When a Ta-for-Nb substitution (site 1 of 2) in triclinic NbS3 (substitution level 1/8) is calculated with GW (G0W0@r2SCAN), the calculated maximum bandgap in the neighbourhood of the Fermi energy is 0.978 eV and the calculated HOMO-LUMO gap is 0.978 eV. Experiment gives undoped NbS3 (P-1) a band gap of 1.0 eV (photoconduction edge). When a neutral Ag self-interstitial in rhombohedral ruthenium silver fluoride (RuAgF6) (space group #148) (calculated in a cell of 32 atoms) is calculated with GGA-PBEsol, the net μ_spin per cell is 11 μ_B and the largest local spin magnetic moment μ_spin is 1.866 μ_B. When hexagonal manganese iron arsenide (MnFeAs) (space group #189) is calculated with r²SCAN, the a is 6.391 Å, the lattice constant c is 3.327 Å, the ρ is 7.862 g cm⁻³, the average distance from each atom to its closest neighbor is 2.428 Å and the shortest nearest-neighbor distance is 2.354 Å. Experiment gives it a = 6.263, c = 3.544 Å (diffraction). When trigonal Al8AsSb7 (space group #156) is calculated with HSE, the calculated maximum bandgap in the neighbourhood of the Fermi energy is 0.914 eV and the calculated HOMO-LUMO gap is 0.914 eV. We ran SOGGA on a neutral Se antisite on the S site in triclinic ZnIn2SSe3 (space group #1) (calculated in a cell of 35 atoms) and found that its calculated maximum bandgap in the neighbourhood of the Fermi energy is 1.050 eV and its calculated HOMO-LUMO gap is 1.050 eV. When a neutral Pd vacancy (next to 6 Ni and 6 Pd) in monoclinic intermetallic Pd3Ni2 (space group #15) (calculated in a cell of 30 atoms) is calculated with HSE (remark: doubtful: the cells may be in different spin or electronic states, so their differences needn't come from the stated change), the DOS near E_F (about ±0.4 eV) is 0.342 states/eV per atom, the DOS spin polarization near E_F is -39.22 %, the net μ_spin per cell is 16.48 μ_B and the largest local spin magnetic moment μ_spin is 1.511 μ_B. We ran HLE17 on tetragonal cesium gold sulfide (CsAuS2) (space group #127) and found that its electron effective mass is 0.83 m_e. We ran r²SCAN on a Mn-for-Ge substitution in L12 Ni3Ge (substitution level 1/8) and found that its DOS near E_F (about ±0.4 eV) is 0.598 states/eV per atom, its DOS spin polarization near E_F is -25.61 %, its net μ_spin per cell is 8.56 μ_B and its largest local spin magnetic moment μ_spin is 3.780 μ_B. We ran r²SCAN on rhombohedral Ac2SH4 (space group #166) and found that its calculated maximum bandgap in the neighbourhood of the Fermi energy is 3.133 eV and its calculated HOMO-LUMO gap is 3.133 eV. When γ-Ti3O5 is calculated with r²SCAN, the a is 10.09 Å, the b-axis length is 5.029 Å and the lattice constant c is 7.201 Å. As measured, it has a = 10.115, b = 5.074, c = 7.182 Å (on the paper's own axes). When hexagonal V2SiN2S2(11-20) surface (space group #187) (6.0 Å slab) is calculated with r²SCAN, the surface energy per unit area is 1.54 J/m^2. When a neutral Al antisite on the Ga site in tetragonal Zr2Pd2Cu2GaAl (space group #115) (32-atom cell, chemical potentials of the pure elements) is calculated with GGA-PBEsol, the formation energy E_f is -0.25 eV. We ran r²SCAN on hexagonal beryllium hafnium silicide (BeHfSi) (space group #194) and found that its mean atomic volume is 14.0 Å³/atom. We ran r²SCAN on a neutral Cu antisite on the Au site (next to 8 Au and 2 Cu) in triclinic intermetallic SrAu11Cu (space group #2) (calculated in a cell of 26 atoms) and found that its mean outward displacement of first-shell atoms from the defect site is -0.095 Å and its maximum change in position of a host atom is 0.157 Å. When tetragonal intermetallic Hf5Mn4Fe (space group #123) is calculated with GGA-PBEsol (remark: without LO-TO splitting), the highest optical phonon frequency at Γ is 229 cm⁻¹. When a Ga-for-Si substitution in SrSi2-type BaSi2 (6.25% Ga doping) is calculated with r²SCAN, the a is 6.750 Å and the ΔV_atom/V_atom is 0.618 %.